With Boltzmann equation in r2SCAN, we obtain for Pt₂Pb₂Rb₂O₇ (space group P1̄) a wave-like tunneling fraction of the lattice thermal conductivity at 300 K from the Boltzmann transport equation with r2SCAN of 13.14 %, a lattice thermal conductivity anisotropy κ_max/κ_min at 300 K (r2SCAN) of 4.47, a r2SCAN phonon thermal conductivity κph in the direction of poorest heat conduction at 300 K of 0.94 W m-1 K-1, a mode-averaged phonon linewidth normalized by frequency at 300 K with the r2SCAN meta-GGA of 2.0 % and a direction-averaged lattice contribution to the thermal conductivity at 300 K from Boltzmann transport theory at the r2SCAN level of 2.10 W m-1 K-1. With r2SCAN, harmonic, we obtain for kesterite-type CZTSe a highest lattice vibrational frequency from the r2SCAN meta-GGA of 234 cm-1, a min. cell-doubling phonon freq. (r2SCAN, imaginary as negative) of 48 cm-1, a first phonon band gap edge ratio from r2SCAN (upper/lower, 1 when there is no gap) of 1.09, a r2SCAN rms vibrational amplitude of Sn per Cartesian direction at 0 K of 0.0387 Å, a r2SCAN Sn-projected mean phonon frequency ⟨ω⟩ of 137 cm-1 and a r²SCAN average force constant of tin of 171 N/m. With r2SCANh, we obtain for Sr5Nb4O15 (space group P-3c1) a computed energy band gap of 4.26 eV. Measurements on it find a band gap of 4.04 eV (powder, diffuse reflectance onset). Calculations on PTeSe₃ (space group R3m) with r2SCAN+rVV10 yield a V/N of 23.3 A^3/atom. Calculations on HgCu₂SiTeS₃ (space group Cm) (gap: own, wavelength: 589, thickness: 500) with r2SCAN with independent particles and r2SCANh's gap, at long wavelengths yield a long-wavelength refractive index (IPA) of 2.903 and a zero-frequency birefringence at the independent-particle level of 0.205. With r2SCAN+U, we obtain for spinel cobalt ferrite a bulk elastic modulus of 183 GPa. In experiments on it, the bulk modulus is 179.4 GPa (inverse spinel, 298 K, reciprocal of compressibility). Calculations on Al₄Mo (space group Cm) with PBEsol yield a heat of formation of -0.24 eV/atom. Calculations on alpha-tin (space group Fd3̄m) with r2SCAN+rVV10 yield a computed energy band gap of 0.00 eV. Measurements on Sn (Fd-3m) find a band gap of 0.0 eV (α (gray tin), zero-gap). With r²SCAN, we obtain for the (211) surface of B2 ScIr (space group Pm-3m) an electron work function of 3.49 eV. With HSE06, we obtain for InSbTe₃ (space group R3m) a computed direct gap Eg^dir of 0.69 eV. With PBEsol, we obtain for SnZnMg₃₀O₃₂ (space group P4/mmm) (temperature: 300) a κ_lat,c (300 K, BTE, PBEsol) of 11.48 W m-1 K-1. With r²SCAN, we obtain for Al₃Pd₂Y(213̄0) (space group P6/mmm) a surface formation energy of 1.60 J m⁻².